{"compound": "Al4Sb2Te2Se", "space_group": "Cc", "method": "HSE06 hybrid DFT", "calculated band gap [eV]": 2.3}
{"compound": "Sr12Ca4BiAs3Te10", "space_group": "R-3m", "method": "r2SCAN+rVV10", "calculated band gap [eV]": 1.8}
{"compound": "K2HgCd2Te4", "space_group": "C2/c", "method": "r2SCAN+rVV10", "calculated band gap [eV]": 2.1}
{"compound": "Ni3Al2Sb2", "space_group": "R-3m", "method": "DFT (PBEsol)", "calculated band gap [eV]": 0.0}
{"compound": "Mg2CrO5", "space_group": "C2/m", "method": "HSE06 hybrid DFT", "calculated band gap [eV]": 3.2}
{"compound": "SnHPO3", "space_group": "C2/m", "method": "HSE06 hybrid DFT", "calculated band gap [eV]": 4.3}
{"compound": "Sn7Ge3O20", "space_group": "Cmmm", "method": "HSE06 hybrid DFT", "calculated band gap [eV]": 2.6}
{"compound": "CaAs", "space_group": "P-62m", "method": "HSE06 hybrid DFT", "calculated band gap [eV]": 0.4}
{"compound": "MgGeP2", "space_group": "I-42d", "lab value": "MgGeP2 (sphalerite, F-43m): band gap = 2.0 eV", "method": "HSE06 hybrid DFT", "calculated band gap [eV]": 2.1}
{"compound": "Ta", "space_group": "Im-3m", "lab value": "band gap = 0 eV (a metal, no gap)", "method": "r2SCAN+rVV10", "calculated band gap [eV]": 0.0}
{"compound": "LiCa2ICl3F", "space_group": "P-1", "method": "HSE06 hybrid DFT", "calculated band gap [eV]": 6.0}
{"compound": "BiNb5O15", "space_group": "P-1", "method": "HSE06 hybrid DFT", "calculated band gap [eV]": 2.0}
{"compound": "Rh2O3(II)-type Fe2O3", "lab value": "Fe2O3 (α): band gap = 2.2 eV (300 K, indirect)", "method": "r2SCAN+U", "calculated band gap [eV]": 2.1}
{"compound": "Fe8Ga", "space_group": "C2/m", "method": "r2SCAN meta-GGA", "calculated band gap [eV]": 0.0}
{"compound": "BiCu24As7SeS31", "space_group": "Cm", "method": "r2SCANh", "calculated band gap [eV]": 0.3}
{"compound": "Ba2Zr6N9", "space_group": "P-31m", "method": "DFT (PBEsol)", "calculated band gap [eV]": 0.0}
{"compound": "Sn3WSe5", "space_group": "Pc", "system": "start: r²SCAN", "method": "GW (G₀W₀@r2SCAN)", "calculated band gap [eV]": 1.1}
{"compound": "Ca17CuMo5ReO36", "space_group": "P1", "method": "HSE06 hybrid DFT", "calculated band gap [eV]": 1.7}
{"compound": "Li5InAs2Te", "space_group": "I-4m2", "method": "r2SCANh", "calculated band gap [eV]": 1.8}
{"compound": "Si2C3H6", "space_group": "R-3c", "method": "HSE06 hybrid DFT", "calculated band gap [eV]": 4.6}
{"compound": "AlAsO4", "space_group": "Cmmm", "method": "G0W0 with spin-orbit coupling", "calculated band gap [eV]": 4.6}
{"compound": "KNa3Mg4H12", "space_group": "Im-3", "method": "HSE06 hybrid DFT", "calculated band gap [eV]": 4.2}
{"compound": "Li3Ba3Sm2ScO9", "space_group": "C2/c", "method": "HSE06 hybrid DFT", "remark": "4f levels left out", "calculated band gap [eV]": 4.4}
{"compound": "LiTlCd2Se4", "space_group": "I-42m", "method": "HSE06 hybrid DFT", "calculated band gap [eV]": 1.5}